Computed values

Calculations on MoTa$_{3}$C$_{4}$ in Pm-3m with DFT-PBE yield a K$_{0}$ of 327 GPa. With PET-OMat-S (machine-learned potential), we obtain for Al$_{6}$Ni$_{2}$PtRh$_{3}$ in P4mm a K$_{0}$ of 177 GPa. Calculations on wurtzite GaAs in P6$_{3}$mc with GFN1-xTB (tight binding) yield a K$_{0}$ of 56 GPa. As measured, GaAs (cubic, F-43m) has a bulk modulus of 75 GPa. Calculations on Ta$_{3}$Si$_{4}$As$_{2}$ in C222 with PET-OMat-S (machine-learned potential) yield a K$_{0}$ of 162 GPa. Calculations on H$_{2}$CdSnO$_{4}$ in Pm with MACE-MPA-0 (machine-learned potential) yield a K$_{0}$ of 96 GPa. Calculations on RuCeBa$_{2}$O$_{6}$ in Fm-3m with SevenNet-0 (machine-learned potential) yield a K$_{0}$ of 127 GPa. Calculations on AlGa$_{2}$As$_{2}$Sb in Imm2 with DFT (LDA) yield a K$_{0}$ of 67 GPa. Calculations on ordered In$_{0.5}$Ga$_{0.5}$Se in P4/mmm with PET-MAD-S 1.6 (machine-learned potential) yield a K$_{0}$ of 54 GPa. With DFT-PBEsol, we obtain for brizziite (NaSbO$_{3}$) a K$_{0}$ of 78 GPa. Calculations on GaIn$_{2}$Sb$_{3}$ in Imm2 with MACE-MPA-0 (machine-learned potential) yield a K$_{0}$ of 44 GPa. With r2SCAN+D3(BJ)-ATM, we obtain for GaS in P6$_{3}$/mmc a K$_{0}$ of 75 GPa. With PET-OMat-S (machine-learned potential), we obtain for W$_{2}$TiCN$_{2}$ in P-6m2 a K$_{0}$ of 332 GPa. With optB88-vdW, we obtain for 1T-HfTe$_{2}$ a K$_{0}$ of 33 GPa. Calculations on bcc Ta with DFT-PBEsol yield a K$_{0}$ of 208 GPa. As measured, Ta (Im-3m) has a bulk modulus of 194 GPa (bcc, ultrasonic measurement). With DFT-PBEsol, we obtain for wurtzite MgO in P63mc a K$_{0}$ of 114 GPa. Measurements on MgO (NaCl-type cubic, Fm-3m) find a bulk modulus of 160 GPa (powder, 300 K, synchrotron XRD in diamond-anvil cell). With MACE-MPA-0 (machine-learned potential), we obtain for NbTiN$_{2}$ in Imma a K$_{0}$ of 283 GPa.